DFT results

InGa2Sb3 (P3m1, trigonal) by PET-OMat-S+D3(BJ) (machine-learned potential) -> lowest zone-center optical phonon frequency (negative if imaginary) 28.88 cm-1
Pb2HgS3 (P-3m1, trigonal) by DFT-PBE -> formation energy per atom -0.37 eV/atom
Zr3O (P6_322, hexagonal), [11-20] axis strained uniaxially by -1.5% by DFT-PBE -> atomic volume 17.9 Å^3/atom; vs experiment: unstrained Zr3O (R-3c): volume = 17.83 Å³/atom (diffraction)
Zn2SnGeO6 (R3) by DFT-PBE -> electron band mass 0.19 m0
Al2TeSe, sheet by DFT-PBE (remark: without LO-TO splitting) -> ω_max(Γ) 443 cm-1
27R-silicon carbide by DFT-PBEsol -> calculated VBM–CBM gap 1.91 eV; vs experiment: SiC (6H, P63mc): band gap = 2.9 eV
VO2 (Pbca) by DFT-PBEsol -> max. atomic spin moment m_s 1.048 μ_B
Ga4Al2Sb2PN3 (Pm) by DFT (LDA) (remark: doubtful: it includes the strain energy of another functional's geometry) -> formation energy per atom -0.34 eV/atom
Ga4Al2N3As3 (P3m1), -2% biaxial strain in the (0001) plane by DFT (LDA) -> atomic volume 15.5 Å^3/atom
Al5P3As2 (R3m, rhombohedral) by GFN1-xTB (tight binding) -> G_H 34.16 GPa, isotropic Young's modulus in the Voigt–Reuss–Hill (VRH) scheme 87.93 GPa, elastic stiffness coefficient c11 122.7 GPa, elastic stiffness coefficient c12 46.67 GPa, elastic stiffness coefficient c13 37.79 GPa, elastic stiffness coefficient c33 130.1 GPa
Sc2Te2Se (I-4m2, tetragonal) by SevenNet-0 (machine-learned potential) -> lowest zone-center optical phonon frequency (negative if imaginary) 25.36 cm-1
Ga4P3As (Amm2, orthorhombic) by DFT-PBEsol -> calculated VBM–CBM gap 1.25 eV; vs experiment: GaP0.75As0.25 (alloy, F-43m): band gap = 2.12 eV (300 K, indirect, single-crystal epitaxial film, optical measurement)
Al5BN3P3 (Cm), at 6 GPa by DFT-PBEsol -> atomic volume 13.2 Å^3/atom
FeN (iron mononitride) (Fm-3m, cubic) by CHGNet 0.3.0 (machine-learned potential) (remark: not the ground state) -> atomic volume 8.4 Å^3/atom; vs experiment: FeN (F-43m): volume = 9.99 Å³/atom (diffraction)
MnCoPdNi (Pmmm), +1% biaxial strain in the (001) plane, other dimensions held by DFT-PBEsol -> mean NN distance 2.577 Å, minimum first-shell distance around Co 2.577 Å, maximum first-shell Co–neighbour separation r_max 2.591 Å
Nb2CN (Imm2, orthorhombic), under biaxial strain of +1.5% in the (010) plane by DFT-r2SCAN -> DOS within ~0.2 eV of E_F 0.533 states/eV per atom, ⟨v_F⟩ 3.393 10⁵ m/s, total energy per atom referenced to zero strain 10.37 meV per atom, mean in-plane stress σ_∥ (positive = tensile) 9.663 GPa